Simulation summary

Q: What does rVV10 give for orthorhombic CuSe3Br [Pmna, no. 53]?
A: The formation enthalpy is -0.12 eV atom⁻¹.

Q: What does rev-vdW-DF2 give for rhombohedral cadmium(II) chloride [R-3m, no. 166]?
A: The formation enthalpy is -1.24 eV atom⁻¹.
When it is measured, the formation enthalpy is -391.5 kJ/mol (C19, 298.15 K).

Q: What does optB86b-vdW give for γ-Ge3N4 [Fd-3m]?
A: The formation enthalpy is -0.10 eV atom⁻¹.
In the lab, Ge3N4 (phase not stated) shows a formation enthalpy of -65.3 kJ/mol, or -0.0967 eV/atom (298 K).

Task: estimate the DFT (PBE) result for rhombohedral rhenium(III) chloride [R-3m, no. 166] (remark: it relaxed far from the starting structure).
Answer: formation enthalpy -0.73 eV atom⁻¹
Measurements on it find a formation enthalpy of -263.8 kJ/mol (298 K).

Task: estimate the r²SCAN+D3 result for cubic ScCo2 [Fd-3m, no. 227].
Answer: formation enthalpy -0.29 eV atom⁻¹
Experiment gives it a formation enthalpy of -97.49 kJ/mol (powder, direct synthesis calorimetry).

Task: estimate the optB88-vdW result for erlichmanite (osmium disulfide).
Answer: formation enthalpy -0.45 eV atom⁻¹
When it is measured, the formation enthalpy is -34.9 kcal/mol, or -0.504 eV/atom (298 K).

Task: estimate the r²SCAN+D3 result for CePt2 [Fd-3m].
Answer: formation enthalpy -1.11 eV atom⁻¹

Task: estimate the vdW-DF2 result for monoclinic thallium gallium diselenide.
Answer: formation enthalpy -0.60 eV atom⁻¹

Q: What does HSE06+D3 give for rocksalt vanadium monoxide [Fm-3m, no. 225]?
A: The formation enthalpy is -2.46 eV atom⁻¹.
In the lab, it shows a formation enthalpy of -431 kJ/mol, or -2.23 eV/atom (298 K).

Q: What does B3LYP give for ZrCl4 [P2/c] (remark: it relaxed far from the starting structure)?
A: The formation enthalpy is -2.05 eV atom⁻¹.
Measurements on ZrCl4 (P2/c) find a formation enthalpy of -982 kJ/mol (298 K).

Q: What does BEEF-vdW give for alpha-cadmium arsenide [I4_1/acd, no. 142]?
A: The formation enthalpy is -0.09 eV atom⁻¹.
In experiments on it, the formation enthalpy is -38.1 kJ/mol (tetragonal, 298 K).

Task: estimate the r2SCAN meta-GGA result for zincblende indium(III) phosphide.
Answer: formation enthalpy -0.38 eV atom⁻¹
In experiments on it, the formation enthalpy is -88.7 kJ/mol, or -0.46 eV/atom (298 K).

Q: What does r²SCANh give for trigonal strontium digermanide?
A: The formation enthalpy is -0.57 eV atom⁻¹.

Task: estimate the r²SCAN0 result for Ca3Fe2Si3O12 [Ia-3d].
Answer: formation enthalpy -3.04 eV atom⁻¹
In the lab, Ca3Fe2Si3O12 (Ia-3d) shows a formation enthalpy of -5771 kJ/mol (andradite, 298 K).

Q: What does BLYP give for hexagonal sodium peroxide [P-62m, no. 189]?
A: The formation enthalpy is -1.18 eV atom⁻¹.
In experiments on Na2O2 (P-62m), the formation enthalpy is -510 kJ/mol (hexagonal, 298 K).

Task: estimate the optB86b-vdW result for Ir2S3 [Pbcn].
Answer: formation enthalpy -0.43 eV atom⁻¹
In the lab, Ir2S3 (Pbcn) shows a formation enthalpy of -234 kJ/mol.

Task: estimate the MACE-MPA-0 (a learned potential that was trained on PBE), at its own relaxed structure and not DFT's result for tetragonal Mo5Si3 [I4/mcm].
Answer: formation enthalpy -0.42 eV atom⁻¹
Measurements on it find a formation enthalpy of -74.1 kcal/mol (298 K).

Q: What does PET-OMATPES (a learned potential that was trained on r²SCAN), at its own relaxed structure and not DFT's give for L12 PtCu3?
A: The formation enthalpy is -0.17 eV atom⁻¹.
Experiment gives it a formation enthalpy of -43.2 kJ/mol.

Q: What does vdW-DF2 give for orthorhombic Pb3(B3O7)(NO3) [Pnma, no. 62]?
A: The formation enthalpy is -1.77 eV atom⁻¹.

Task: estimate the DFT (PBE) result for monoclinic Na7Co2O6 [C2/c, no. 15].
Answer: formation enthalpy -1.25 eV atom⁻¹

Task: estimate the r2SCAN meta-GGA result for monoclinic Bi3O4Cl [C2/c, no. 15].
Answer: formation enthalpy -1.35 eV atom⁻¹

Q: What does HSE06 hybrid DFT give for AlBr3 [P21/c] (remark: it relaxed far from the starting structure)?
A: The formation enthalpy is -1.25 eV atom⁻¹.
Experimentally, it has a formation enthalpy of -123.4 kcal/mol (298 K).

Q: What does rev-vdW-DF2 give for dolomite calcium magnesium carbonate [R-3, no. 148]?
A: The formation enthalpy is -2.29 eV atom⁻¹.
In experiments on it, the formation enthalpy is -2326.3 kJ/mol (dolomite, 298 K).

Q: What does BLYP give for PrAlO3 [R-3c]?
A: The formation enthalpy is -3.33 eV atom⁻¹.

Task: estimate the PBE+D3 result for orthorhombic strontium plumbate.
Answer: formation enthalpy -1.81 eV atom⁻¹
Measurements on it find a formation enthalpy of -949.4 kJ/mol, or -1.968 eV/atom (powder, 298.15 K, isoperibol solution calorimetry in 6M HCl).

Task: estimate the HSE06+D3 result for hexagonal tungsten tetraboride [P6_3/mmc, no. 194].
Answer: formation enthalpy -0.27 eV atom⁻¹

Q: What does PBE0 give for monoclinic CaFeSi2O6 [C2/c, no. 15]?
A: The formation enthalpy is -2.77 eV atom⁻¹.
Experimentally, it has a formation enthalpy of -2845.4 kJ/mol (hedenbergite, 298 K).

Q: What does rVV10 give for ErCl3 [C2/m]?
A: The formation enthalpy is -2.48 eV atom⁻¹.
As measured, it has a formation enthalpy of -998.7 kJ/mol (298 K).

Task: estimate the B3LYP result for AlB2-type LuB2 [P6/mmm].
Answer: formation enthalpy -0.65 eV atom⁻¹

Q: What does optB86b-vdW give for α-uranium disilicide?
A: The formation enthalpy is -0.31 eV atom⁻¹.
In experiments on it, the formation enthalpy is -131 kJ/mol (direct-reaction calorimetry).

Task: estimate the BEEF-vdW result for Heusler Rh2MnSn.
Answer: formation enthalpy -0.48 eV atom⁻¹

Q: What does r²SCAN+rVV10 give for antifluorite sodium telluride?
A: The formation enthalpy is -1.10 eV atom⁻¹.
Experiment gives it a formation enthalpy of -84 kcal/mol (298 K).